DFT results

Formula; Space group; System; Method; Remark; Result; experimental value
Ag2AuGe2Si3P6; Cm; -; r²SCAN; -; net magnetic moment μ 0.00 μB per atom; -
TiSe₅; Cmcm; -; r2SCAN+D4; -; "modulus of rigidity (G) 15 GPa; modulus of elasticity 39 GPa"; -
ilmenite-type MnSnO₃; -; -; r2SCAN+U; -; E_form -1.98 eV/atom; -
KLiLaTaO5; P4/nmm; -; r²SCAN; -; "optical permittivity ε_opt 3.46; lowest optical phonon frequency at Γ 54 cm^-1; maximum zone-center phonon frequency with LO-TO splitting 880 cm^-1; lowest polar transverse optical phonon frequency ω_TO 98 cm^-1; birefringence Δn at zero frequency 1.19"; -
ordered Sn₂SiTe₀.₂₅Se₁.₂₅S₂.₅; P1; -; r2SCAN+rVV10; -; E_form -0.55 eV/atom; -
murdochite-type Mg₆MnO₈; -; (211) face; r²SCAN; -; surface energy γ 2.30 J/m2; -
Rb₃Au₂Br; I4/mmm; -; PBEsol, with HSE06's band energies; -; basal-plane hole mobility (tetragonal, trigonal or hexagonal crystal) 8 cm² V⁻¹ s⁻¹; -
Sr₆Cu₂O₉; Pbam; temperature: 300; Boltzmann equation in PET-MAD, on a structure that the potential relaxed and DFT didn't; -; "κ_C/(κ_P + κ_C) at 300 K (phonon BTE, ML potential) 14.95 %; 4-phonon scattering normalised by total scattering for heat-transporting modes at 300 K (phonon Boltzmann equation, MLFF) 8.4 %; Λ at κ_cum/κ_L = 0.5 (MLP-based phonon BTE, 300 K) 36.5 nm; a-axis lattice thermal conductivity at 300 K (BTE, machine-learned potential) 3.31 W/m·K; lattice thermal conductivity along the b axis at 300 K from the Boltzmann transport equation with a machine-learning potential 3.18 W/m·K; lattice contribution to the c-axis thermal conductivity at 300 K from Boltzmann transport theory with a machine learning potential (MLP) 3.72 W/m·K"; -
Al₅Nb₃O₁₂; P6₃/mmc; -; r2SCAN+rVV10; -; net magnetic moment μ 0.00 μB per atom; -
Sr4Bi3SbO12; P-1; -; r²SCAN; -; E_form -2.11 eV/atom; -
Pb2InPaS6; P21/c; -; GGA-PBEsol; -; E_form -0.88 eV/atom; -
WSeS; P-6m2; -; r2SCAN+rVV10; -; atomic volume 19.4 A^3/atom; -
Rb₂NaIn₃Te₆; P-3m1; -; r2SCAN+rVV10; -; atomic volume 33.3 A^3/atom; -
CaLaO2; Fd-3m; -; r²SCAN; -; "minimum ħω_p over polarizations 3.66 eV; median-to-maximum ratio of the plasma frequencies along the three principal axes 1; integrated solar absorptance A_sol of an optically flat surface 51 %; daylight transmittance at a film thickness of 10 nm 79 %; −Re(ε)/Im(ε) at a wavelength of 633 nm 0.21; power reflection coefficient at 633 nm 32 %"; -
LiSm₃SiS₇; P6₃; -; HSE06; 4f levels left out; calculated band gap 2.82 eV; -
ThTc₃C; Pm-3m; (211) face; r2SCAN+rVV10; -; workfunction 3.78 eV; -
TiNBr; P4/nmm; -; r2SCAN+rVV10; -; "wavenumber of the strongest IR band 358 cm^-1; I_IR of the most intense line 6649 km/mol per formula unit; total integrated infrared absorption intensity per unit volume 110.94 km/mol per Å³; fraction of the total IR intensity in the strongest line 96 %; highest Γ-point phonon frequency without LO–TO splitting 661 cm^-1"; -
HfTi₂; P6/mmm; -; r²SCAN; -; E_form -0.02 eV/atom; -
ZnGeN₂; Pmc2₁; -; HSE06; -; minimum direct CB1–CB2 splitting near the CBM (HSE06, up to 5 eV) 2.04 eV; -
CuTiO₃; Cc; -; r2SCAN+U; -; E_form -2.23 eV/atom; -
WMo₂Tc₃Al; P4/nmm; -; r²SCAN; -; atomic volume 14.9 A^3/atom; -
ordered ZnZr₀.₇₅Ti₀.₂₅N₂; P3m1; -; r²SCAN; -; signed distance to the hull of all other phases (positive above) 22 meV atom⁻¹; -
Na₃TeF; Pm-3m; -; r²SCAN; -; net magnetic moment μ 0.00 μB per atom; -
MoTc4BeSi2; I4/mcm; (211) surface; r²SCAN; -; workfunction 4.52 eV; -
delta-NiIn; Pm-3m; -; r²SCAN; -; bulk modulus B_0 137 GPa; -
MoBO₄; I4₁/amd; -; r2SCANh; -; net magnetic moment μ 0.00 μB per atom; -
LaPrFeN₂; Pnma; -; r²SCAN; 4f moments left out; "maximum local moment m_max 2.39 μ_B; saturation magnetisation μ_0M_s 0.32 T; modulus of the electron spin polarization P(E_F) 29 %; min(E_non-FM) − E_FM 5 meV per magnetic atom"; -
LaSn₃As₄; R-3m; -; r²SCAN; -; net magnetic moment μ 0.00 μB per atom; -
CsCl-type ScRu; -; -; r²SCAN; -; atomic volume 16.3 A^3/atom; volume = 16.43 Å³/atom (diffraction)
LiTiNbO₅; Cmc2₁; -; r²SCAN; -; "optical permittivity ε_opt 4.66; lowest optical phonon frequency 77 cm^-1; maximum zone-center phonon frequency with LO-TO splitting 903 cm^-1; largest principal refractive index 2.22; largest principal value of Z*(Nb) 7.24 e"; -
LiSrBi; Pnma; temperature: 600, bands: hse06, carriers: electrons, doping: 19; phonons at Γ and the response to a field (r2SCAN); -; "static relative permittivity supplied to AMSET 18.2; effective energy of the polar optical phonons 18 meV"; -
RbGa₃S₅; P2₁/c; -; an independent-particle absorption spectrum (r2SCAN+rVV10, shifted to HSE06's gap); -; "photon energy at which the absorption coefficient reaches 1 μm⁻¹ 4.19 eV; long-wavelength birefringence in the independent-particle approximation 0.063; spread in the absorption edge across light polarizations 0.14 eV; static refractive index in the independent-particle approximation 2.14; high-frequency dielectric constant ε_∞ in the independent-particle approximation 4.58; calculated optical absorption edge minus bandgap 0.24 eV"; -